First-principles data

phonons alone in PBEsol, with the spins held in order, at 300 K gives AlB2-type MnB2 in P6/mmm a phonon-limited mean free path of electrons at 300 K of 9.4 nm and a phonon-limited resistivity at 300 K of 27.09 μΩ cm. In the lab, it shows a resistivity of 71 μΩ cm (293 K).
r2SCAN+rVV10 predicts that the potassium strontium copper telluride KSrCu2Te4 in I4mm has a width of the clear window above the lowest plasmon of 0.31 eV, a width of the hyperbolic range of photon energy of 1.78 eV, a chroma C* of 33, a lightness L* of 59, a redness a* of 31 and a yellowness b* of 9.
HSE06 predicts that LiCl in P63mc has a calculated least direct gap of 7.33 eV, a density of 1.71 g/cm³ and an energy above competing phases of -1950 meV/atom. In the lab, LiCl (Fm-3m) shows a band gap of 9.4 eV and a density of 2.07 g/cm³ (theoretical density).
the bands' velocities (r2SCAN, with PBEsol's spin-orbit correction) gives the hafnium niobium carbide HfNbC2 in R-3m a plasma energy in r2SCAN of 5.83 eV.
r2SCAN+rVV10 gives Ag3TaTe2Se2 in Cmm2 a shear modulus of 10 GPa and a Young's modulus of 27 GPa.
r2SCAN gives the titanium ruthenium silicide TiRuSi in Ima2 a volume of 14.1 Å³ per atom. Experiment gives it a volume of 14.16 Å³/atom (diffraction).
PBEsol gives Mg6SiO8 in Fm-3m a shear modulus of 112 GPa and a Young's modulus of 269 GPa.
r2SCAN gives the calcium nickel silicide Ca2NiSi in Pnma a density of 2.96 g/cm³, an energy above competing phases of 55 meV/atom, a cohesive energy of 3.80 eV/atom and a states at Fermi level of 0.24 per eV per atom.